AM05+SOC predicts that Mg2ScPd [F-43m] has an enthalpy of formation of -0.37 eV per atom.
HSE predicts that RbBrF<sub>2</sub> [R-3m] has a theoretical smallest valence-to-conduction band gap at the same k-point of 4.698 eV, a hole conductivity effective mass (directional harmonic mean) of 2.906 m_0, an elastic stiffness coefficient c<sub>11</sub> of 19.58 GPa, an elastic stiffness coefficient c<sub>12</sub> of 9.79 GPa, an elastic stiffness coefficient c<sub>13</sub> of 12.13 GPa and an elastic stiffness coefficient c<sub>33</sub> of 24.34 GPa.
SevenNet-l3i5 (machine-learned potential) predicts that CrPt<sub>5</sub> [P-62m] (remark: not the ground state) has an elastic stiffness coefficient c<sub>44</sub> of 46.30 GPa, a Poisson's ratio from the Hill-averaged bulk and shear moduli of 0.383, a polycrystalline longitudinal elastic wave velocity v<sub>l</sub> of 3.885 km s⁻¹, an aggregate shear-wave velocity V<sub>S</sub> of 1.695 km s⁻¹ and a Debye characteristic temperature from elastic data of 229.7 K.
GGA-PBEsol gives Nb<sub>4</sub>Ir<sub>4</sub>Ga<sub>2</sub>BiSb [I-4] a volume per atom of 18.9 Å^3/atom.
DFT-LDA gives VW [Cmmm] a density of states within about 0.4 eV of the Fermi energy of 0.936 states/eV per atom.
In experiments on ScAuSn (F-43m), the volume is 22.04 Å³/atom (diffraction). AM05 predicts that half-Heusler ScAuSn [F-43m] has a volume per atom of 22.0 Å^3/atom.
r²SCAN gives K<sub>2</sub>NaLiSe<sub>2</sub> [P-4m2] a directionally averaged lattice thermal conductivity κ<sub>L</sub> at 300 K of 1.403 W/(m·K), a κ<sub>lat</sub> ⊥ c at 300 K of 1.532 W/(m·K), a c-axis component of the lattice thermal conductivity tensor at 300 K of 1.145 W/(m·K) and a mean κ<sub>lat</sub> of the monoisotopic crystal at T = 300 K of 1.415 W/(m·K).
r²SCAN predicts that In<sub>2</sub>Mg [C2/m] (remark: without LO-TO splitting) has a maximum zone-center phonon frequency (no LO-TO splitting) of 191 cm^-1.
MACE-MPA-0 (machine-learned potential) gives HgZnTe<sub>2</sub> [P-4m2] an enthalpy of formation of -0.33 eV per atom.
GGA-PBEsol predicts that HfThI8 [I-4m2] has a static k value of 13.7.
HSE gives AlHfBi [P4/nmm] (with the lattice vectors of MgHfBi) a lowest optical-branch frequency at the BZ center (negative for an imaginary mode) of 55.99 cm^-1.
HISS+SOC gives CdHg<sub>2</sub>Zn<sub>2</sub>Se<sub>5</sub> [R3m] (+1.2% isotropic strain within the (0001) plane) a volume per atom of 26.5 Å^3/atom.
HISS predicts that ZrTiV<sub>2</sub>O<sub>8</sub> [P1] has a volume per atom of 10.4 Å^3/atom.
Measurements on unstrained PtSn (B8_1, P63/mmc) find a band gap of 0 eV (a metal, no gap). HISS predicts that NiAs-type PtSn [P6<sub>3</sub>/mmc] (+0.75% isotropic strain within the (0001) plane) has a theoretical VBM–CBM gap of 0.00 eV.
PBEsol+D3(BJ) predicts that KLaCs<sub>2</sub>I<sub>6</sub> [R3] (remark: doubtful) has a hole conductivity effective mass (directional harmonic mean) of 2.430 m_0.
r²SCAN gives Pb<sub>2</sub>HfSnO<sub>6</sub> [Imm2] a volume per atom of 15.0 Å^3/atom.
OFR2 predicts that SrLaPt2Sb2 [P-3m1] has a density of states within about 0.2 eV of the Fermi energy of 0.389 states/eV per atom.
optB88-vdW gives Ge2P3N [P21] a density of states within about 0.4 eV of the Fermi energy of 0.237 states/eV per atom.
r²SCAN predicts that AlSiCN [P3m1] (uniaxial [11-20] strain of -0.8%) has an energy difference ΔE with respect to the unstrained lattice of 0.949 meV atom⁻¹ and a σ (uniaxial, tension positive) of -3.531 GPa.
r²SCAN predicts that Zr<sub>2</sub>VMo [Fm-3m] (remark: not the ground state) has a net magnetization of 0.77 Bohr magnetons per atom.
vdW-DF2 predicts that Ba<sub>2</sub>AuP [Fm-3m] has a hole conductivity effective mass (directional harmonic mean) of 0.315 m_0, a polycrystalline shear modulus in the Voigt-Reuss-Hill approximation of 17.56 GPa, a VRH Young's modulus of 45.23 GPa, an elastic stiffness coefficient c<sub>11</sub> of 77.90 GPa and an elastic stiffness coefficient c<sub>12</sub> of 14.32 GPa.
r²SCAN predicts that SrCa<sub>4</sub>CdSe<sub>6</sub> [C2/m] (-2.4% isotropic strain within the (010) plane) has a lowest optical-branch frequency at the BZ center (negative for an imaginary mode) of 51.66 cm^-1, an average high-frequency dielectric constant of 5.548 and a long-wavelength index of refraction (isotropic average) of 2.356.
DFT-LDA gives HfTi<sub>2</sub>NbN<sub>4</sub> [P3m1] an enthalpy of formation of -1.95 eV per atom.
r²SCAN gives SrCd<sub>2</sub>O<sub>3</sub> [Immm] (with the lattice vectors of SrZn<sub>2</sub>O<sub>3</sub>) a lowest optical-branch frequency at the BZ center (negative for an imaginary mode) of -210.1 cm^-1, an average high-frequency dielectric constant of 4.621 and a long-wavelength index of refraction (isotropic average) of 2.150.